Computed values

Within DFT-HSE06, YTe (yttrium monotelluride) [P4/nmm, tetragonal] is found to have a mean density of states in a window of roughly ±0.2 eV centred on E<sub>F</sub> of 0.425 states/eV per atom and a mean Fermi speed of 6.291 10⁵ m/s.

MoTaSi<sub>3</sub>C<sub>5</sub> [R3m, rhombohedral] was studied in PBEsol+DMFT, where its largest long-lived d-shell local moment in the paramagnetic state equals 0.136 Bohr magnetons, its largest equal-time local magnetic moment of any d shell equals 1.746 Bohr magnetons and its quasiparticle mass enhancement 1/Z equals 1.043.

Al<sub>2</sub>PAs [R3m, rhombohedral] (using the Ga<sub>2</sub>PAs cell parameters) was studied in DFT (LDA), where its calculated band gap E<sub>g</sub> equals 1.23 eV.

Ga<sub>7</sub>P<sub>3</sub>As<sub>3</sub>Sb [R3m, rhombohedral] was studied in MACE-MPA-0 (machine-learned potential) (remark: without LO-TO splitting), where its highest Γ-point phonon frequency equals 355 cm^-1.

Pb2CuO2F2 [I4/mmm] (on the lattice of Ba2CuO2F2) was studied in optB86b-vdW+U, where its calculated band gap E<sub>g</sub> equals 0.00 eV.

Within optB88-vdW, chalcopyrite copper gallium disulfide [I-42d, tetragonal] is found to have a mean atomic volume of 19.4 Å^3/atom. Measurements on it find a volume of 18.72 Å³/atom (diffraction).

RhMgRbH<sub>6</sub> [F-43m, cubic] was studied in MACE-MPA-0 (machine-learned potential), where its mean atomic volume equals 11.6 Å^3/atom.

Within HSE06+D3(BJ), PtSnS<sub>2</sub>Te<sub>2</sub> [P3m1, trigonal] is found to have a mean density of states in a window of roughly ±0.2 eV centred on E<sub>F</sub> of 0.191 states/eV per atom, a Voigt–Reuss–Hill shear modulus of 17.11 GPa, a Young's modulus (Voigt–Reuss–Hill average) of 45.70 GPa, an elastic tensor component C<sub>11</sub> of 103.5 GPa, an elastic tensor component C<sub>12</sub> of 61.33 GPa and an elastic tensor component C<sub>13</sub> of 37.65 GPa.

Within DFT-HSE06, Zn<sub>2</sub>SrO<sub>3</sub> [Immm, orthorhombic] (-4.5% (001) biaxial strain) is found to have a calculated direct band gap of 3.670 eV.

Within DFT-HSE06, GaAlSc<sub>2</sub> [Fm-3m, cubic] (remark: without LO-TO splitting) is found to have a highest Γ-point phonon frequency of 282 cm^-1.

layered hexagonal MoMgN<sub>2</sub> (-1.5% (10-10) biaxial strain) was studied in AK13, where its calculated direct band gap equals 1.645 eV.

Within DFT-HSE06, Al<sub>3</sub>Ga<sub>2</sub>PdMg<sub>3</sub> [P-62m, hexagonal] is found to have a lowest zone-centre optic mode frequency (negative when imaginary) of 112.9 cm^-1.

PdTi<sub>2</sub>Te<sub>3</sub>Se<sub>3</sub> [R3, rhombohedral] was studied in r2SCAN+rVV10, where its ρ equals 6.100 g/cm³, its ⟨d<sub>NN</sub>⟩ equals 2.563 Å, its a-axis length equals 6.321 Å, its lattice parameter c equals 19.39 Å and its mean distance between the titanium site and the 6 closest atoms equals 2.657 Å.

AgPtCd<sub>2</sub> [P4/mmm, tetragonal] was studied in WC (remark: doubtful), where its mean Fermi speed equals 8.824 10⁵ m/s.

CaKAs [P4/nmm, tetragonal] was studied in DFT-r2SCAN (remark: doubtful), where its harmonic average of the effective mass of holes over crystal directions equals 2.329 mₑ.

Within DFT-PBEsol, AlRuSc<sub>2</sub> [Fm-3m, cubic] is found to have a mean atomic volume of 17.3 Å^3/atom.